Calculated properties

La₂Ni₁₅In₁₁ (space group Cm, No. 8) was studied in r2SCAN, where its formation energy per atom equals -0.24 eV per atom. La₂ICl₅ (space group Pm, No. 6) was studied in r2SCAN+rVV10, where its formation energy per atom equals -2.67 eV per atom. Mg₂Al₂Po₅ (space group P-3m1, No. 164) was studied in r2SCAN, where its formation energy per atom equals -0.48 eV per atom. Within HSEsol, Cs₇SrPd₄I₂₄ (space group Fmm2, No. 42) is found to have a formation energy per atom of -0.94 eV per atom. Y₂AgCd (space group P4/mmm, No. 123) was studied in r2SCAN, where its formation energy per atom equals -0.35 eV per atom. Within r2SCANh, Mg₃In₂Se₆ (space group R3, No. 146) is found to have a formation energy per atom of -1.14 eV per atom. Within r2SCAN, Co2MnIn (space group Fm-3m) is found to have a formation energy per atom of 0.03 eV per atom. Sr8Ta15SbO48 (space group P1) was studied in r2SCANh, where its formation energy per atom equals -3.23 eV per atom. sulvanite-type Cu₃TaS₄ was studied in HSE06, where its formation energy per atom equals -0.76 eV per atom. Ca₂AuSi₂ (space group C2/m, No. 12) was studied in r2SCAN, where its formation energy per atom equals -0.69 eV per atom. Mg₁₆OSe₈S₇ (space group I-42m, No. 121) was studied in r2SCANh, where its formation energy per atom equals -1.63 eV per atom. Within r2SCAN, TlO(OH) (space group Pnma, No. 62) is found to have a formation energy per atom of -0.86 eV per atom. Within r2SCAN, HfTiO₄ (space group P-42₁m, No. 113) is found to have a formation energy per atom of -3.52 eV per atom. When HfTiO4 (orthorhombic alpha-PbO2 type, disordered, Pbcn) is measured, the formation enthalpy is -2034 kJ/mol (powder, 298 K, oxide-melt solution calorimetry with tabulated oxide enthalpies). patronite VS₄ was studied in r2SCAN+rVV10, where its formation energy per atom equals -0.66 eV per atom. MgHf₅N₆ (space group C2/m, No. 12) was studied in PBEsol, where its formation energy per atom equals -1.79 eV per atom. CaZn (space group Pm-3m, No. 221) was studied in r2SCAN+rVV10, where its formation energy per atom equals -0.22 eV per atom. Within r2SCAN, La₃₂SbN₃₁ (space group Pm-3m, No. 221) is found to have a formation energy per atom of -1.47 eV per atom. Mn₁₃Al₄Sb₂Si₂O₂₈ (space group C2/m, No. 12) was studied in r2SCAN+U, where its formation energy per atom equals -2.43 eV per atom. Mg₃Ga₂Se₆ (space group P1, No. 1) was studied in r2SCAN+rVV10, where its formation energy per atom equals -1.08 eV per atom. Within r2SCAN, ScTaN2 (space group R-3m) is found to have a formation energy per atom of -1.72 eV per atom. Rh₄Al₁₃ (space group C2/m, No. 12) was studied in r2SCAN, where its formation energy per atom equals -0.65 eV per atom. Ba₂In₅As₅ (space group Pnma, No. 62) was studied in r2SCAN+rVV10, where its formation energy per atom equals -0.74 eV per atom. Sc₂TiN (space group Immm, No. 71) was studied in r2SCAN, where its formation energy per atom equals -1.04 eV per atom. Within r2SCAN, Sc2Ir12Si7 (space group P-6) is found to have a formation energy per atom of -0.85 eV per atom. Hg₇Cd₈PtSe₈S₈ (space group P1, No. 1) was studied in r2SCAN+rVV10, where its formation energy per atom equals -0.44 eV per atom. Within HSE06, AlTeI (space group Pnma) is found to have a formation energy per atom of -0.70 eV per atom. HgGa4As4S (space group R3m) was studied in r2SCAN+rVV10, where its formation energy per atom equals -0.41 eV per atom. Within r2SCAN, BaAg₂GeS₄ (space group I-42m, No. 121) is found to have a formation energy per atom of -0.93 eV per atom. Within r2SCAN, SrAu₅ (space group P6/mmm, No. 191) is found to have a formation energy per atom of -0.48 eV per atom. Ta₅W₂ (space group R-3m, No. 166) was studied in r2SCAN+rVV10, where its formation energy per atom equals -0.07 eV per atom. PbCN₂ (space group Pnma, No. 62) was studied in r2SCAN+rVV10, where its formation energy per atom equals 0.03 eV per atom. wolframite-type ScTaO₄ was studied in PBE0, where its formation energy per atom equals -3.36 eV per atom.